{"compound": "2H-YCuO2", "space_group": "P63/mmc", "method": "AM05", "volume per atom [A^3/atom]": 15.1}
{"compound": "orthorhombic B2Ru", "method": "r2SCAN meta-GGA", "volume per atom [A^3/atom]": 9.0, "measured": "volume = 8.97 Å³/atom (diffraction)"}
{"compound": "Hg2Br3I", "space_group": "Cm", "system": "at 0.5 GPa", "method": "r2SCAN+D3(BJ)", "volume per atom [A^3/atom]": 32.9}
{"compound": "AgAu2In2Sn", "space_group": "P-4m2", "system": "-1.5% biaxial strain in the (001) plane", "method": "HSE12s", "volume per atom [A^3/atom]": 23.2}